orthorhombic ZnSb2 (space group Pna21, No. 33)
functional: AMSET without the carriers' screening of phonons (r²SCAN's bands fitted to HSE06's, with spin-orbit coupling)
Seebeck coefficient with 10¹⁹ electrons per cm³ at 600 K by AMSET: -382 μV/K
rate at which polar phonons scatter electrons in the pure crystal at 600 K: 13.5 per ps

orthorhombic Rb4Mg3Hg3Te8 (space group I222, No. 23)
functional: r²SCAN+rVV10
energy of formation: -0.87 eV/atom

monoclinic Tl3CuIn4Se8 (space group P21, No. 4)
functional: r²SCAN+rVV10
volume: 27.7 Å³/atom

orthorhombic AgB3O5 (space group Pna21, No. 33), temperature: 300
functional: Boltzmann equation in r²SCAN
remark: relaxed again to a c axis 6% shorter than its try's
mean lattice thermal conductivity at 300 K by the Boltzmann equation in r2SCAN: 1.72 W/(m K)
lattice thermal conductivity in its worst direction at 300 K by the Boltzmann equation in r2SCAN: 1.41 W/(m K)
ratio of the best direction's lattice thermal conductivity to the worst's at 300 K by the Boltzmann equation in r2SCAN: 1.64
mean width of the phonons, as a share of their frequency, in r2SCAN at 300 K: 2.7 %
share of the lattice thermal conductivity that is tunnelling between modes in r2SCAN at 300 K: 27 %

rhombohedral CaGe3Te4 (space group R3m, No. 160)
functional: r²SCAN+rVV10
volume: 29.3 Å³/atom

monoclinic KVMoO6 (space group Cc, No. 9)
functional: DD-r²SCANH with spin-orbit coupling
computed band gap: 4.48 eV

hexagonal Ir2Si3 (space group P63/mmc, No. 194), wavelength: 633, thickness: 10
functional: r²SCAN, from the optical spectrum
plasma energy of the free electrons: 5.83 eV

YAP (yttrium monoaluminate), temperature: 300, grain: 20
functional: Boltzmann equation in r²SCAN
mean lattice thermal conductivity at 300 K by the Boltzmann equation in r2SCAN: 11.39 W/(m K)
lattice thermal conductivity in its worst direction at 300 K by the Boltzmann equation in r2SCAN: 9.99 W/(m K)
ratio of the best direction's lattice thermal conductivity to the worst's at 300 K by the Boltzmann equation in r2SCAN: 1.24
mean width of the phonons, as a share of their frequency, at 300 K by the Boltzmann equation in r2SCAN: 1.54 %
share of the lattice thermal conductivity that is tunnelling between modes at 300 K by the Boltzmann equation in r2SCAN: 5.33 %
mean lattice thermal conductivity in r2SCAN at 300 K in grains of 20 nm: 4.1 W/(m K)
experimental value: thermal conductivity = 11 W/(m K) (orthorhombic, single crystal, 300 K, undoped)

K2NiF4-type distrontium titanate
functional: G₀W₀@r²SCAN (with r²SCAN's spin-orbit coupling added)
computed least direct gap by G0W0 with spin-orbit coupling: 4.35 eV
computed excess of the least direct gap over the band gap by G0W0 with spin-orbit coupling: 0.28 eV

Sc3SnN (space group Pm-3m), (310) surface
functional: r2SCAN meta-GGA
surface energy: 1.44 J/m2

Nb4WSi3 (space group I4/mcm), (100) surface
functional: r2SCAN meta-GGA
surface energy: 2.67 J/m2

cubic FeCo10B3 (space group Fm-3m, No. 225)
functional: r2SCAN meta-GGA
volume: 9.9 Å³/atom

rhombohedral AuGaO2 (space group R-3m, No. 166)
functional: r2SCAN meta-GGA
energy of formation: -1.33 eV/atom

ZnAl3ZrN5 (space group P21)
functional: HSE06 hybrid DFT
lattice thermal conductivity along a at 300 K by the Boltzmann equation in HSE06: 24.04 W/(m K)
lattice thermal conductivity along b at 300 K by the Boltzmann equation in HSE06: 28.41 W/(m K)
lattice thermal conductivity along c at 300 K by the Boltzmann equation in HSE06: 23.84 W/(m K)
free path beyond which half of the heat is carried at 300 K by the Boltzmann equation in HSE06: 240.1 nm
mean lattice thermal conductivity with one isotope of each element at 300 K by the Boltzmann equation in HSE06: 26.26 W/(m K)
share of the heat-carrying phonons' scattering that is by four-phonon collisions at 300 K by the Boltzmann equation in HSE06: 2.8 %

Cs2K4Pd3C6 (space group C2/m)
functional: r2SCAN meta-GGA
net moment: 0.00 μB/atom

In3AlN4 (space group I-42m)
functional: HSE06 hybrid DFT
computed band gap: 1.51 eV

rhombohedral Mg2FeSbO6 (space group R3, No. 146)
functional: r²SCAN+U
net moment: 0.00 μB/atom

Ba3NiO4 (space group P42/mmc)
functional: r²SCAN+U
shear modulus: 45 GPa
Young's modulus: 116 GPa

orthorhombic TiO2 (titanium(IV) oxide) (space group Pbcn, No. 60)
functional: r2SCAN meta-GGA
bulk modulus: 224 GPa
experimental value: TiO2 (rutile, P42/mnm): bulk modulus = 217.1 GPa (adiabatic)

orthorhombic MgNiO2 (space group Imma, No. 74)
functional: r²SCAN+U
computed band gap: 3.75 eV

orthorhombic yttrium tungstate
functional: r2SCAN meta-GGA
density: 4.27 g/cm³
energy above competing phases: 17 meV/atom
cohesive energy: 6.74 eV/atom
experimental value: density = 4.4 g/cm³

tetragonal Zr2Ge (space group I4/mcm, No. 140)
functional: DFT (PBEsol)
net moment: 0.00 μB/atom

wurtzite aluminium antimonide, temperature: 300
functional: HSE06 hybrid DFT
lattice thermal conductivity along c at 300 K by the Boltzmann equation in HSE06: 47.25 W/(m K)
experimental value: AlSb (zincblende, F-43m): thermal conductivity = 57 W/(m K) (298 K)

hexagonal Ni6Si2B (space group P-62m, No. 189)
functional: r2SCAN meta-GGA
volume: 10.0 Å³/atom
experimental value: volume = 10.38 Å³/atom (diffraction)

(1 1 0)-oriented orthorhombic Ba3Sc2IrO9 surface (space group Immm, No. 71)
functional: r2SCAN meta-GGA
remark: may be polar
surface energy: 1.24 J/m2

(0 1 0)-oriented orthorhombic TlBaAg2Cu2Se4 surface (space group Cmm2, No. 35)
functional: r2SCAN meta-GGA
surface energy: 0.41 J/m2

cubic PbGa4S4 (space group Pa-3, No. 205)
functional: HSEsol
volume: 22.2 Å³/atom

cubic Fe3Pd (space group Fm-3m, No. 225)
functional: r2SCAN meta-GGA
density: 8.82 g/cm³
energy above competing phases: 84 meV/atom
cohesive energy: 4.51 eV/atom
states at Fermi level: 0.61 per eV per atom

CdAu2SnS4 (space group P-1), temperature: 300
functional: HSE06 hybrid DFT
lattice thermal conductivity in its best direction at 300 K by the Boltzmann equation in HSE06: 5.14 W/(m K)
mean lattice thermal conductivity with one isotope of each element at 300 K by the Boltzmann equation in HSE06: 3.25 W/(m K)
share of the heat-carrying phonons' scattering that is by four-phonon collisions at 300 K by the Boltzmann equation in HSE06: 14.3 %
free path beyond which half of the heat is carried at 300 K by the Boltzmann equation in HSE06: 92.1 nm
lattice thermal conductivity along a at 300 K by the Boltzmann equation in HSE06: 4.74 W/(m K)
lattice thermal conductivity along b at 300 K by the Boltzmann equation in HSE06: 2.01 W/(m K)

CO2 (space group Pa-3)
functional: r²SCAN+rVV10
shear modulus: 6 GPa
Young's modulus: 16 GPa
experimental value: Young's modulus = 13.12 GPa (solid, 80 K)

triclinic Cs2Ba7O16 (space group P-1, No. 2), temperature: 300
functional: Boltzmann equation in PET-MAD, on a structure that the potential relaxed and DFT didn't
share of the lattice thermal conductivity that is tunnelling between modes at 300 K by the Boltzmann equation in a learned potential: 22.40 %
share of the heat-carrying phonons' scattering that is by four-phonon collisions at 300 K by the Boltzmann equation in a learned potential: 6.2 %
free path beyond which half of the heat is carried at 300 K by the Boltzmann equation in a learned potential: 19.1 nm
lattice thermal conductivity along a at 300 K by the Boltzmann equation in a learned potential: 1.62 W/(m K)
lattice thermal conductivity along b at 300 K by the Boltzmann equation in a learned potential: 1.53 W/(m K)
lattice thermal conductivity along c at 300 K by the Boltzmann equation in a learned potential: 1.37 W/(m K)

K2BaMo2O8 (space group R-3m), start: HSE06
functional: GW (G₀W₀@HSE06)
computed band gap: 7.61 eV